Computed values

Compound; Symmetry; System; Method; Remark; Result; expt.
RuFe; Cm; -; MACE-MPA-0 (machine-learned potential); -; minimum optical phonon frequency ω_min at the Γ point (imaginary modes negative) 91.24 cm⁻¹; -
Au3InBi; P2/m; -3% biaxial strain in the (001) plane, other dimensions held; PBEsol; -; "mean nearest-neighbour distance 2.749 Å; shortest Au–neighbor distance in the first coordination shell 2.702 Å; maximum first-shell bond length around gold 3.425 Å"; -
rutile HfO2; -; -; r2SCAN; doubtful: it includes the strain energy of another functional's geometry; formation enthalpy -3.89 eV/atom; HfO2 (monoclinic, P21/c): formation enthalpy = -1145 kJ/mol
Fe1 Ni6 Pt1; No. 123; under biaxial strain of +1.5% in the (001) plane; PET-OMat-S (machine-learned potential); -; "strain energy 3.713 meV/atom; average in-plane normal stress (+ tensile, − compressive) 3.310 GPa"; -
SnTiS2Se2; P3m1; -; GW (G0W0 from PBE); -; calculated energy gap 0.85 eV; -
Fe2PtPdNi4; Amm2; -; EAM (force field); -; average volume per atom 11.9 Å³/atom; -
L21 TiZr2Al; -; -; PET-OMat-S (machine-learned potential); not the ground state; average volume per atom 19.9 Å³/atom; -
CuAu-ordered GaSb0.5As0.5; -; under biaxial strain of +0.5% in the (001) plane; HSE06; -; calculated direct band gap 0.368 eV; unstrained GaSb0.5As0.5 (alloy, F-43m): band gap = 0.81 eV
In1 Sb1 Se3; No. 160; under biaxial strain of +0.75% in the (0001) plane; rVV10; -; "harmonic average of the effective mass of holes over crystal directions 0.361 m_0; strain energy 0.807 meV/atom; average in-plane normal stress (+ tensile, − compressive) 0.626 GPa"; -
Co1 Fe1 Mn2; No. 71; (001) plane strained biaxially by +2.4%, remaining dimensions unchanged; PBEsol; -; "mean nearest-neighbour distance 2.430 Å; shortest Fe–neighbor distance in the first coordination shell 2.426 Å; maximum first-shell bond length around iron 2.456 Å"; -
ordered In0.5Ga0.5P; No. 8; -0.75% strain applied along the [100] axis; PBE; -; "maximum first-shell bond length around phosphorus 2.566 Å; mean transverse normal strain 0.193 %"; -
Cd1 S1; No. 186; at the lattice parameters of CdSe; PBE; -; "Voigt–Reuss–Hill shear modulus 18.06 GPa; modulus of elasticity (Hill average) 44.34 GPa; single-crystal elastic constant C11 53.02 GPa; single-crystal elastic constant C12 16.88 GPa; single-crystal elastic constant C13 12.03 GPa"; "unstrained Cd1 S1 (P63mc): Young's modulus = 42 GPa, C11 = 90.7 GPa, C12 = 54 GPa, C13 = 51 GPa; unstrained Cd1 S1 (hexagonal, P63mc): shear modulus = 15 GPa (polycrystal, 293 K)"
Co2 Ir1 Rh1; No. 8; +1% strain applied along the [010] axis; PBEsol; -; "unit-cell parameter a 8.572 Å; unit-cell parameter b 2.649 Å; c 4.386 Å; ρ_calc 14.03 g cm⁻³; mean nearest-neighbour distance 2.524 Å; shortest Rh–neighbor distance in the first coordination shell 2.530 Å"; -
Ru6Rh7Co; P3m1; +1% biaxial strain in the (0001) plane; PBE; -; "unit-cell parameter a 2.742 Å; c 29.94 Å; ρ_calc 11.80 g cm⁻³; mean nearest-neighbour distance 2.643 Å; shortest Ru–neighbor distance in the first coordination shell 2.560 Å; maximum first-shell bond length around ruthenium 2.742 Å"; -
Ca2 F8 Pb1 Sn1; No. 99; -; optB88-vdW; -; calculated energy gap 3.67 eV; -
Au2 Ge1 In1 La2; No. 156; uniaxial strain ∥ [1-100]: +3%, transverse dimensions constant; r2SCAN; -; "D(E) averaged from about 0.2 eV below to about 0.2 eV above EF 0.566 states/eV per atom; strain energy 8.331 meV/atom; axial stress under uniaxial loading (tensile positive) 3.451 GPa"; -
ordered Hf0.5Ti0.5WO4; No. 10; under biaxial strain of +1.2% in the (001) plane; r2SCAN; -; "D(E) averaged from about 0.4 eV below to about 0.4 eV above EF 0.544 states/eV per atom; strain energy 2.669 meV/atom; average in-plane normal stress (+ tensile, − compressive) 3.054 GPa"; -
BaFeBO4; Cccm; -; PBE+U; -; formation enthalpy -2.65 eV/atom; -
O6 Si2 Ti1; No. 21; (100) plane strained biaxially by +2.4%, remaining dimensions unchanged; LDA; -; electron band mass 2.57 m_0; -
full-Heusler LiIrGa2; -; under biaxial strain of -1.5% in the (001) plane; SevenNet-0 (machine-learned potential); -; "strain energy -0.304 meV/atom; average in-plane normal stress (+ tensile, − compressive) 0.222 GPa"; -
ordered CdTe0.5Se0.5; No. 115; under biaxial strain of -3.6% in the (110) plane; PET-OMat-S (machine-learned potential); -; "strain energy 11.43 meV/atom; average in-plane normal stress (+ tensile, − compressive) -1.552 GPa"; -
Ag2 Pb1 Te3; No. 9; -; PBEsol; -; "ρ_calc 6.684 g cm⁻³; mean nearest-neighbour distance 2.745 Å; unit-cell parameter a 7.885 Å; unit-cell parameter b 13.62 Å; c 7.930 Å; conventional-cell β 109.9 °"; -
ordered LiTa0.5Nb0.5O3; No. 146; +1.6% strain applied along the [0001] axis; PBE; -; mean transverse normal strain -0.405 %; -
Mn1 Ni3; No. 221; at the lattice parameters of MnPt3; LDA; -; "mean nearest-neighbour distance 2.714 Å; average of the 12 shortest interatomic distances from the Ni site 2.714 Å"; -